Calculated properties

With HSE06, we obtain for Ba2ScAsO6 [Fm-3m] a calculated maximum gap around the Fermi energy of 4.641 eV and a calculated electronic gap between occupied and empty levels of 4.641 eV.
With r²SCAN, we obtain for SnGe$_5$SeTe$_5$ [#1] a calculated maximum gap around the Fermi energy of 0.593 eV and a calculated electronic gap between occupied and empty levels of 0.593 eV.
With DSH, we obtain for Ga incorporated on the Cd sublattice in CdCr$_2$SnO$_6$ [#146] (1 in every 4 substituted) (remark: doubtful: the moment doesn't fit the electron count, so bands are partly filled on this k-mesh) a calculated maximum gap around the Fermi energy of 3.582 eV, a calculated electronic gap between occupied and empty levels of 0.000 eV, a total magnetization of the cell of 24.75 Bohr magnetons and a largest on-site spin moment of 3.013 Bohr magnetons.
Calculations on Cl incorporated on the O sublattice (site 2 of 5) in K$_2$MgH$_4$Cr$_2$O$_{10}$ [#2] (1 in every 20 substituted) with PBEsol+U (remark: doubtful) yield a calculated maximum gap around the Fermi energy of 1.451 eV.
Calculations on Bi incorporated on the Sn sublattice (site 2 of 2) in BeCdSn$_2$As$_4$ [#82] (1 in every 8 substituted) with HSE06 yield a calculated maximum gap around the Fermi energy of 0.288 eV and a calculated electronic gap between occupied and empty levels of 0.000 eV.
With HSE06, we obtain for the neutral Ga self-interstitial in ordered GaP$_{0.25}$As$_{0.25}$Sb$_{0.5}$ [#38] (supercell of 32 atoms) a calculated maximum gap around the Fermi energy of 0.707 eV and a calculated electronic gap between occupied and empty levels of 0.000 eV.
With vdW-DF3-opt2, we obtain for Ba$_2$LaTaO$_6$ [#148] a calculated maximum gap around the Fermi energy of 3.708 eV and a calculated electronic gap between occupied and empty levels of 3.708 eV.
With r²SCAN+D4, we obtain for Se incorporated on the As sublattice (site 2 of 3) in ordered AlP$_{0.25}$As$_{0.75}$ [#156] (1 in every 12 substituted) a calculated maximum gap around the Fermi energy of 1.872 eV and a calculated electronic gap between occupied and empty levels of 0.000 eV.
With HSE06, we obtain for a neutral vacant S site in GdTlS$_2$ [#166] (supercell of 28 atoms) a calculated maximum gap around the Fermi energy of 1.098 eV, a calculated electronic gap between occupied and empty levels of 0.581 eV, a total magnetization of the cell of 49 Bohr magnetons and a largest on-site spin moment of 7.019 Bohr magnetons.
With DD-r²SCANH, we obtain for Cs$_2$SeF$_2$Cl$_4$ [#139] a calculated maximum gap around the Fermi energy of 5.278 eV and a calculated electronic gap between occupied and empty levels of 5.278 eV.
Calculations on Hg incorporated on the Cd sublattice (next to 2 S and 2 Se) in ordered Cd$_{0.75}$Zn$_{0.25}$S$_{0.75}$Se$_{0.25}$ [#38] (1 in every 12 substituted) with RS-DDH yield a calculated maximum gap around the Fermi energy of 1.835 eV and a calculated electronic gap between occupied and empty levels of 1.835 eV.
With HSE06, we obtain for As incorporated on the Se sublattice (site 2 of 5) in ordered Hg$_{0.4}$Zn$_{0.6}$Se [#8] (1 in every 15 substituted) a calculated maximum gap around the Fermi energy of 1.056 eV and a calculated electronic gap between occupied and empty levels of 0.000 eV.
With mTASK, we obtain for a neutral vacant In site (site 1 of 5) in In$_5$AlNP$_5$ [#8] (supercell of 24 atoms) (remark: doubtful: the moment doesn't fit the electron count, so bands are partly filled on this k-mesh) a calculated maximum gap around the Fermi energy of 0.482 eV and a calculated electronic gap between occupied and empty levels of 0.000 eV.
Calculations on SiWO$_5$ [#15] with LDA+U yield a calculated maximum gap around the Fermi energy of 2.502 eV and a calculated electronic gap between occupied and empty levels of 2.502 eV.
With HSE06, we obtain for Ga$_7$PAs$_6$ [#8] a calculated maximum gap around the Fermi energy of 1.538 eV and a calculated electronic gap between occupied and empty levels of 1.538 eV.
Calculations on Ba incorporated on the Rb sublattice (4-fold site) in Rb$_2$PdO$_2$ [#36] (1 in every 12 substituted) with DD-RSH-CAM (remark: doubtful) yield a calculated maximum gap around the Fermi energy of 1.964 eV and a calculated electronic gap between occupied and empty levels of 1.964 eV.
With WC, we obtain for Si incorporated on the In sublattice in indium niobate [#30] (1 in every 4 substituted) a calculated maximum gap around the Fermi energy of 2.691 eV and a calculated electronic gap between occupied and empty levels of 0.000 eV.
Calculations on GaAl$_5$N$_5$P [#146] with r²SCAN0 yield a calculated maximum gap around the Fermi energy of 4.355 eV and a calculated electronic gap between occupied and empty levels of 4.355 eV.
Calculations on Ga incorporated on the Hg sublattice in ordered Hg$_{0.25}$Zn$_{0.75}$Se [#156] (1 in every 4 substituted) with HSE06 yield a calculated maximum gap around the Fermi energy of 1.310 eV and a calculated electronic gap between occupied and empty levels of 0.000 eV.
With HSE06, we obtain for Ca$_2$AlGeP [#2] a calculated maximum gap around the Fermi energy of 0.464 eV and a calculated electronic gap between occupied and empty levels of 0.464 eV.
Calculations on the neutral Rb self-interstitial in RbCl$_2$ [#139] (supercell of 30 atoms) with r²SCAN (remark: doubtful: this method may have relaxed the cell to another structure than the given one) yield a calculated maximum gap around the Fermi energy of 0.964 eV and a calculated electronic gap between occupied and empty levels of 0.964 eV.
Calculations on Ga$_4$Al$_2$BP$_7$ [#160] with HSE06 yield a calculated maximum gap around the Fermi energy of 1.470 eV and a calculated electronic gap between occupied and empty levels of 1.470 eV.
With HSE06, we obtain for the neutral Mn self-interstitial in MnZnF$_4$ [#30] (supercell of 24 atoms) (remark: not the ground state) a calculated maximum gap around the Fermi energy of 3.880 eV, a calculated electronic gap between occupied and empty levels of 3.880 eV, a total magnetization of the cell of 25 Bohr magnetons and a largest on-site spin moment of 4.442 Bohr magnetons.
Calculations on InYAl2N4 [P3m1] (under +3% of biaxial strain in the (0001) plane (on the ordered crystal's own axes)) with AM05 yield a calculated maximum gap around the Fermi energy of 1.378 eV and a calculated electronic gap between occupied and empty levels of 1.378 eV.
Calculations on a neutral Ta antisite on the Pb site in Pb$_2$AlTaO$_6$ [#148] (supercell of 40 atoms) with HSE06 yield a calculated maximum gap around the Fermi energy of 2.843 eV, a calculated electronic gap between occupied and empty levels of 0.587 eV, a total magnetization of the cell of 3 Bohr magnetons and a largest on-site spin moment of 1.484 Bohr magnetons.
Calculations on S incorporated on the I sublattice in a sheet of cadmium(II) iodide (1 in every 24 substituted) with HISS yield a calculated maximum gap around the Fermi energy of 2.063 eV, a calculated electronic gap between occupied and empty levels of 1.729 eV, a total magnetization of the cell of 1 Bohr magnetons and a largest on-site spin moment of 0.690 Bohr magnetons.
Calculations on the Bi_Te defect (3-fold site) in RuFeTe4 [P2/m, monoclinic] (1 in 16) with r²SCAN+rVV10 yield a calculated maximum gap around the Fermi energy of 0.208 eV and a calculated electronic gap between occupied and empty levels of 0.000 eV.
Calculations on a neutral vacant O site (site 6 of 8) in ordered Sn$_6$Ge$_{0.5}$Si$_{0.5}$O$_8$ [#156] (supercell of 30 atoms) with HSE06 yield a calculated maximum gap around the Fermi energy of 1.281 eV and a calculated electronic gap between occupied and empty levels of 1.281 eV.
With CAM-B3LYP, we obtain for a neutral Pb antisite on the Sn site (site 1 of 2) in PbSnSe$_2$ [#2] (supercell of 24 atoms) a calculated maximum gap around the Fermi energy of 1.781 eV and a calculated electronic gap between occupied and empty levels of 1.781 eV.
With HSE06, we obtain for ordered Sn$_{0.25}$Ge$_{0.75}$Se$_{0.25}$Te$_{0.75}$ [#6] a calculated maximum gap around the Fermi energy of 0.713 eV and a calculated electronic gap between occupied and empty levels of 0.713 eV.
With HSE06, we obtain for In incorporated on the Ge sublattice in ordered Sn$_{0.75}$Ge$_{0.25}$Se [#6] (1 in every 4 substituted) a calculated maximum gap around the Fermi energy of 0.730 eV and a calculated electronic gap between occupied and empty levels of 0.000 eV.
Measurements on ZnO2 (Pa-3) find a band gap of 4.6 eV (nanostructure, optical absorption). With PBEsol, we obtain for Ti incorporated on the Zn sublattice in pyrite-type zinc peroxide (1 in every 8 substituted) a calculated maximum gap around the Fermi energy of 1.265 eV and a calculated electronic gap between occupied and empty levels of 1.265 eV.